First-principles data

[WC] body-centered tetragonal In, at p = 1 GPa: V/N = 25.3 Å³ per atom [measured: In (I4/mmm) at ambient pressure: volume 26.02 Å³/atom (diffraction)]
[AM05] GeCSi₆ (Cm), biaxial ε∥ = -3.6%, (100) plane: average DOS within approximately ±0.2 eV of the Fermi level = 0.132 states/eV per atom
[DFT-PBEsol] w-BN (P63mc): C33 = 1052 GPa, C44 = 333.0 GPa, isotropic Poisson ratio (VRH) = 0.123, empirically predicted hardness HV = 58.82 GPa, isotropic aggregate VP = 16.09 km s⁻¹, polycrystalline shear wave velocity = 10.55 km s⁻¹ [measured: Knoop hardness 33.3 GPa (Knoop microhardness), longitudinal speed of sound 16000 m/s (wurtzite, orientational average, inelastic X-ray scattering), transverse speed of sound 11450 m/s (wurtzite, orientational average, inelastic X-ray scattering); BN (cubic, F-43m): Poisson's ratio 0.12 (polycrystal, 298 K)]
[DFT-PBEsol] cubic SrTiO3 (Pm-3m), +3% uniaxial strain along [001]: softest optical mode frequency at q = 0 (negative if unstable) = -213.4 cm^-1
[DFT (LDA)] yttrium indium gallium sulfide Y₂InGaS₆ (P-6m2) (remark: doubtful: the gap is so narrow that the bands may be inverted): hole effective mass (harmonic mean over directions) = 0.582 mₑ
[DFT-PBEsol] SiO₂ (P6₂22), +2% strain along the [0001] axis, no transverse cell relaxation: calculated lowest direct bandgap = 5.598 eV [measured: unstrained SiO2 (P42/mnm): optical gap 8.75 eV (single crystal, 290 K, optical absorption threshold)]
[DFT-PBEsol] MoB (I41/amd), +2% uniaxial strain along [110]: V/N = 10.3 Å³ per atom [measured: unstrained MoB (I41/amd): volume 10.23 Å³/atom (diffraction)]
[PET-OMAD-S (machine-learned potential)] AlCuSiSe₄ (Aem2): V/N = 22.0 Å³ per atom